Computed values

compound; symmetry; theory; mean atomic volume [Å³/atom]; lab value
Y3IrPdAl2Sn2; Amm2; r2SCAN; 21.7; -
Ir2TaGa; I4/mmm; r2SCAN; 15.0; -
TiMoZn2; P4/mmm; r2SCAN; 14.6; -
Zr3CoCu2; Cmmm; r2SCAN; 17.1; -
Li3Au5; Cmmm; r2SCAN; 15.7; -
Ba6RhTe2I3; C2/m; r2SCAN+rVV10; 41.6; -
Pd2Ag5; C2/c; r2SCAN; 16.5; -
U2NpN6; C2/m; r2SCAN; 12.2; -
Cs2NaNdI6; Fm-3m; r2SCAN+rVV10; 46.1; -
Ti4MoBi; C2/m; r2SCAN; 17.8; -
Ba3Pt8Cu; R3m; r2SCAN; 20.3; -
BiMnSe2; R-3m; r2SCAN+rVV10; 24.8; -
Np2Sb; P6_3/mmc; r2SCAN; 22.0; -
Na5BaCl7; Cmcm; r2SCAN+rVV10; 23.7; -
Ni5(SeO3)4Br2; P-1; r2SCAN+U; 14.7; volume 14.56 Å³/atom (293 K, diffraction)
Ra2BeSb2; Ibam; r2SCAN+rVV10; 36.1; -
CsRbHfCl6; P-31c; r2SCAN+rVV10; 35.3; -
ScNiPdSn; F-43m; r2SCAN; 16.3; -
Cs6YS4; P6_3mc; r2SCAN+rVV10; 40.8; -
PtZn2Al; P6_3/mmc; r2SCAN; 15.4; -
K2Ag4Se3; C2/m; r2SCAN; 25.1; volume 24.69 Å³/atom (diffraction)
Ti2Ni3Cu2; C2/m; r2SCAN; 12.1; -
KAl3(SO4)2(OH)6; R-3m; r2SCAN; 9.4; volume 9.42 Å³/atom (diffraction)
La4Y5; I4/mmm; r2SCAN; 35.9; -
TlCu3Co4O12; Im-3; r2SCAN+U; 9.0; -
C12H6O2Br4; C2; r2SCAN+rVV10; 13.4; volume 13.63 Å³/atom (90 K, diffraction)
Ce2TaReN6; P2_1/c; r2SCAN; 12.2; -
LaMn6Ge6; Amm2; r2SCAN; 16.6; -
CaLaCu2Si2; P-3m1; r2SCAN; 20.7; -
Ba6BiTe2At3; C2/m; r2SCAN+rVV10; 44.8; -
Cu3Ag; P-1; r2SCAN; 12.9; -
Bi2AuF12; P-1; r2SCAN+rVV10; 14.4; -